Simulation summary

compound  symmetry  system  lab value  functional  remark  result
intermetallic W₂Pt₃Au₃  P4mm  -  -  revPBE  -  calculated energy band gap 0.00 eV
ordered Zr₀.₂₅Ti₀.₇₅O₂  I4̄2m  -  -  PET-OMat-S (machine-learned potential)  -  cell volume per atom 10.6 Å³ per atom
Ti2AuCu  P4mm  -  -  PBE  -  density of states within about 0.2 eV of the Fermi energy 0.554 states/eV per atom; mean carrier speed at the Fermi energy 3.917 10⁵ m/s
palladium platinum germanide Pd₅PtGe₃  Amm2  (010) surface, 11.5 Å film  -  MACE-MPA-0 (machine-learned potential)  -  surface energy per unit area 1.25 J/m^2
C1 Si1 Ti2  P2₁/m  -  -  AM05  -  calculated energy band gap 0.00 eV
intermetallic TiWRh₂  P4/mmm  Mo replacing W, 25% Mo  -  r2SCAN  -  density of states within about 0.4 eV of the Fermi energy 0.813 states/eV per atom
tantalum tungsten molybdenum phosphide TaWMoP₃  Amm2  -  -  PET-OMat-S (machine-learned potential)  -  cell volume per atom 15.0 Å³ per atom
zirconium tantalum carbide ZrTaC₂  Pmm2  neutral Ta antisite on the Zr site (site 1 of 3), 24-atom cell  -  PBEsol  -  density of states within about 0.4 eV of the Fermi energy 0.285 states/eV per atom
Sb4Se3Te3  C2/m  (010) surface, 6.2 Å film  -  PBE  -  vacuum work function 4.81 eV
rubidium iron molybdate (RbFeMo₂O₈)  P3̄m1  (101̄0) surface, 9.7 Å film  -  LDA  -  E_vac − E_VBM 5.30 eV
ordered Ge₂.₅Si₀.₅N₄  I4̄  neutral Ge vacancy (site 1 of 2), 28-atom cell  -  WC  -  total magnetization of the cell 4 μ_B; maximum local spin moment 0.470 μ_B
scandium niobium sulfide ScNbS₄  P2/m  two-dimensional crystal, 2 layers  -  PBEsol  -  calculated energy band gap 0.00 eV
In2GeSiO7  Cm  neutral O vacancy (site 5 of 5), 33-atom cell, from the pure elements  -  revPBE  doubtful: it includes the strain energy of another functional's geometry  energy of formation 2.84 eV
lanthanum scandium tantalum oxide LaScTa₂O₈  C222  -  -  WC  doubtful  electron band mass 0.45 m_0
intermetallic PtAl  P4/mmm  (110) surface, 13.7 Å film  -  AM05  -  vacuum work function 4.84 eV
tantalum tungsten carbide TaW₂C₃  P6̄m2  -  -  r2SCAN  -  calculated energy band gap 0.00 eV
HfZr3N4  P-6m2  (11-20) surface, 4.7 Å film  -  vdW-DF  -  density of states within about 0.2 eV of the Fermi energy 0.635 states/eV per atom
ordered Ga₀.₈Al₀.₂P  Imm2  (100) surface, 7.8 Å film  -  r2SCAN+D3(BJ)  -  surface energy per unit area 1.10 J/m^2
chalcopyrite silver indium diselenide  -  -  volume = 27.00 Å³/atom (diffraction)  PBE  -  cell volume per atom 29.0 Å³ per atom
ordered Sn₀.₂₅Si₀.₂₅Ge₀.₅  P4̄m2  neutral Si antisite on the Ge site, 32-atom cell, from the pure elements  -  PBE  -  energy of formation 0.12 eV
calcium chloride (CaCl₂)  -  film, in (001) orientation,, about 10 Å thick, with Ba for the outermost Ca  -  LDA  -  EA 1.48 eV
C1 Ge1 Si2  Pmn2₁  (100) surface, 6.7 Å film  -  PBEsol  -  mean nearest-neighbor separation 1.981 Å; extent of the slab's atomic coordinates along the surface normal 6.203 Å; min. internuclear distance 1.808 Å
monoclinic cobalt monogermanide  C2/m  (100) surface, 5.8 Å film  -  optB86b-vdW  -  vacuum work function 4.61 eV
Al2 As1 Bi1  P3m1  (112̄0) surface, 4.2 Å film  -  HSE06  -  EA 3.39 eV